First-principles data

r2SCAN run on Li₂SbF₅ (space group Cm) finished: average volume per atom = 14 Å³/atom
r2SCAN+rVV10 run on potassium sodium tin selenide K₃NaSn₃Se₈ (space group P4/nbm) finished: average volume per atom = 30 Å³/atom
r2SCAN+rVV10 run on K3Au3Bi2 (space group R-3m) finished: average volume per atom = 30 Å³/atom
r2SCAN run on Tl7Bi (space group I4/mmm) finished: average volume per atom = 31 Å³/atom
r2SCAN run on Fe-Mn-Ga compound Fe₂MnGa (space group I4/mmm) finished: average volume per atom = 13 Å³/atom
r2SCAN+rVV10 run on ordered HgSn₀.₅Si₀.₅As₂ (space group I4̄) finished: average volume per atom = 26 Å³/atom
r2SCAN+rVV10 run on lithium hexafluorophosphate (LiPF₆) (space group R3̄) finished: average volume per atom = 10 Å³/atom
r2SCAN+rVV10 run on Sr-Sc-Pt compound SrScPt (space group P4/nmm) finished: average volume per atom = 27 Å³/atom
r2SCAN run on Sr₂O₂F₂ (space group C2/m) finished: average volume per atom = 16 Å³/atom
r2SCAN run on IrCu3 (space group Pnma) finished: average volume per atom = 12 Å³/atom
r2SCAN run on niobium phosphide Nb₃P (space group I4̄) finished: average volume per atom = 16 Å³/atom
r2SCAN+rVV10 run on Cu2TiTe3 (space group C2/m) finished: average volume per atom = 23 Å³/atom; vs experiment: volume = 22.98 Å³/atom (diffraction)
r2SCAN+rVV10 run on strontium zirconium oxide Sr₆ZrO₈ (space group Fm3̄m) finished: average volume per atom = 17 Å³/atom
r2SCAN run on Ir-Au compound IrAu₈ (space group I4/mmm) finished: average volume per atom = 17 Å³/atom
HSEsol run on CaZn2Sb2 (space group P-3m1) finished: average volume per atom = 25 Å³/atom; vs experiment: volume = 25.50 Å³/atom (diffraction)
r2SCAN run on yttrium bismuth oxide YBiO₄ (space group P2/c) finished: average volume per atom = 13 Å³/atom
r2SCAN run on Tl2WCl6 (space group I4/mmm) finished: average volume per atom = 27 Å³/atom
HSE06 run on BiSrBaSbO₆ (space group R3) finished: average volume per atom = 15 Å³/atom
r2SCAN run on bismuth aluminum sulfide BiAlS₂ (space group P2₁) finished: average volume per atom = 25 Å³/atom
r2SCAN run on PbNiZr half-Heusler finished: average volume per atom = 20 Å³/atom
r2SCAN run on Fe-Ni compound FeNi₇ (space group Fm3̄m) finished: average volume per atom = 11 Å³/atom
vdW-DF-cx run on beryllium tin antimonide BeSnSb₂ (space group I4̄2d) finished: average volume per atom = 28 Å³/atom
r2SCAN run on vanadium carbide V₆C₅ (space group P3₁12) finished: average volume per atom = 10 Å³/atom; vs experiment: volume = 9.79 Å³/atom (diffraction)
r2SCAN run on lithium yttrium aluminum oxide LiY₂AlO (space group P4/mmm) finished: average volume per atom = 19 Å³/atom